Crystal  Symmetry  Case  experiment  Theory  Result
FeMn5Ag6F36  P-1  -  -  r2SCAN+U  formation energy -2.04 eV per atom
TlSbO3  P6_322  -  -  r2SCAN+rVV10  density 7.22 g/cm³; energy above competing phases -82 meV/atom; cohesive energy 4.17 eV/atom
NaInSn2Se2S4  C2/m  -  -  r2SCAN+rVV10  formation energy -0.72 eV per atom
VAl2Li2O5  P-1  -  -  r2SCAN+U  volume 8.5 Å³ per atom
In2BiO3F3(010) surface  Pnma  -  -  r2SCAN+rVV10  surface energy 0.90 J/m²
Zr3C2As2  R-3m  -  -  r²SCAN  volume 15.8 Å³ per atom
PdSiSe  Pca21  -  -  r2SCAN+rVV10  shear modulus 63 GPa; Young's modulus 161 GPa
SnMnFe2(221) surface  P4/mmm  -  -  r²SCAN  surface energy 1.40 J/m²
Pt3Pa(10-10) surface  P6_3/mmc  -  -  r²SCAN  work function 4.66 eV
GaTa4Se9  P3m1  -  -  r2SCAN+D4  net magnetic moment 0.00 μB per atom
HfMoB4  P6/mmm  -  -  r²SCAN  volume 9.3 Å³ per atom
V2CaO4  P2_1/c  -  V2CaO4 (Pnma): volume = 10.54 Å³/atom (diffraction)  r2SCAN+U  volume 10.6 Å³ per atom
Ta5WCrC5  I4mm  -  -  r²SCAN  formation energy -0.56 eV per atom
IrCo2CuTe6  P-31m  -  -  r²SCAN  net magnetic moment 0.00 μB per atom
TiZr2N4  Fd-3m  -  -  r²SCAN  volume 12.8 Å³ per atom
Ta6Li5Se12  Cm  -  -  r²SCAN  density 7.62 g/cm³; energy above competing phases 66 meV/atom; cohesive energy 4.81 eV/atom; states at Fermi level 0.23 per eV per atom
Ni2ScHo2(0001) surface  R-3  no spin  -  r²SCAN  work function 3.15 eV
Ru4HgK3O12  R3  -  -  r²SCAN  net magnetic moment 0.01 μB per atom
Ni2AgO4  P2/m  -  -  r²SCAN  density 5.83 g/cm³; energy above competing phases -6 meV/atom; cohesive energy 4.21 eV/atom; states at Fermi level 0.07 per eV per atom
Ag2InGaTe4  I-4  (101) surface  -  r2SCAN+rVV10  semilocal electron affinity 4.31 eV; semilocal ionisation energy 5.12 eV
BeAu2O4HF  Cmcm  -  -  r2SCAN+rVV10  net magnetic moment 0.00 μB per atom
SnTiMg2O6  R3  Sb on the Ti site  -  the study of a defect in HSE06 (with r2SCAN's lattice and size correction)  Sb's donor level below the conduction-band bottom, by HSE06 0.60 eV; defect's acceptor level by HSE06, above the valence-band top 4.47 eV; defect's deepest level by HSE06, from the nearer band edge 0.60 eV
Rh3SrO6  C2/m  -  -  r²SCAN  shear modulus 45 GPa; Young's modulus 118 GPa
V3TaTi2C4  R-3m  -  -  r²SCAN  net magnetic moment 0.00 μB per atom